Simulation summary

1. quartz (silica) [P3_221, trigonal]: MACE-MPA-0+D3(BJ) (machine-learned potential) formation energy -3.00 eV/atom [observed: formation enthalpy = -910.86 kJ/mol (trigonal, 298 K)]
2. orthorhombic aluminum hydride [Pnnm, orthorhombic], (010)-oriented surface, slab thickness = 3.7 Å: DFT (PBE) ionization potential 6.19 eV
3. orthorhombic NaAg2NbTe4 [Fmm2, orthorhombic]: DFT (PBEsol) volume 32.8 Å³/atom
4. germanium-IV: revPBE density of states within about 0.2 eV of the Fermi level 0.197 states/eV per atom
5. rhombohedral Al5PAs4 [R3m, rhombohedral], (11-20)-oriented surface, slab thickness = 8.0 Å: WC electron affinity 4.29 eV
6. Sn2GeSe6 [C2/m], sheet, 2 layers: SCAN computed smallest direct gap 0.518 eV
7. tetragonal Ba2CuHgS4 [P4/mmm, tetragonal], P_S defect (5-fold site), site fraction 1/16: revPBE (remark: doubtful: it includes the strain energy of another functional's geometry) substitution energy 2.10 eV
8. trigonal GeSi4C [P3m1, trigonal], Va_Si^{0} defect (next to 1 Ge and 3 Si), supercell of 24 atoms: DFT-LDA density of states within about 0.4 eV of the Fermi level 0.217 states/eV per atom
9. PbSO3 [Pnma]: DFT (PBEsol) volume 14.6 Å³/atom [observed: PbSO3 (P21/m): volume = 14.77 Å³/atom (diffraction)]
10. tetragonal Sn2SiGe [P-4m2, tetragonal]: DFT (r2SCAN) computed band gap 0.29 eV
11. hexagonal NbWS4 [P-6m2, hexagonal], vanadium substitutional on Nb, site fraction 1/4: vdW-DF-cx (remark: doubtful) net spin moment of the cell 0.003 μB
12. GeSi2 [P-3m1], Ga substituting for Ge, under +1% of biaxial strain in the (0001) plane ({111} on the underlying cubic axes), 1 in 8: DFT (PBE) (remark: doubtful: the cell isn't fully relaxed) substitution energy 0.43 eV